{"compound": "Ga4SbAs2P", "space_group": "P-42m", "system": "(001) in-plane biaxial strain of +2%", "method": "PBE", "strain energy [meV atom⁻¹]": 5.789, "half-trace of the in-plane stress tensor (compression negative) [GPa]": 1.911}
{"compound": "Ta2ZnO6", "space_group": "P4_2/mnm", "measured": "Ta2ZnO6 (Pbcn): volume 11.32 Å³/atom (diffraction)", "method": "PET-OMat-S (machine-learned potential)", "volume [A^3/atom]": 11.9}
{"compound": "CsCl-type ZrRu", "measured": "volume 17.21 Å³/atom (diffraction)", "method": "PBEsol", "volume [A^3/atom]": 16.9}
{"compound": "Ni3PdCo2Mn2", "space_group": "Pmm2", "method": "PET-OMat-S (machine-learned potential)", "volume [A^3/atom]": 11.9}
{"compound": "AlCuAg", "space_group": "Imm2", "method": "SCAN", "mean density of states in a window of roughly ±0.2 eV centred on EF [states/eV per atom]": 0.214, "average Fermi velocity [10⁵ m/s]": 11.44}
{"compound": "IrSi", "space_group": "Pm-3m", "system": "at 1.5 GPa", "measured": "IrSi (Pnma) at ambient pressure: volume 13.99 Å³/atom (diffraction)", "method": "MACE-MPA-0 (machine-learned potential)", "volume [A^3/atom]": 13.2}
{"compound": "ordered PbTe0.5S0.5", "space_group": "R-3m", "method": "PBE", "volume [A^3/atom]": 31.3}
{"compound": "Pb2HfTiO6", "space_group": "Fm-3m", "system": "+2.25% biaxial strain in the (001) plane", "method": "PBEsol", "strain energy [meV atom⁻¹]": 13.44, "half-trace of the in-plane stress tensor (compression negative) [GPa]": 7.375}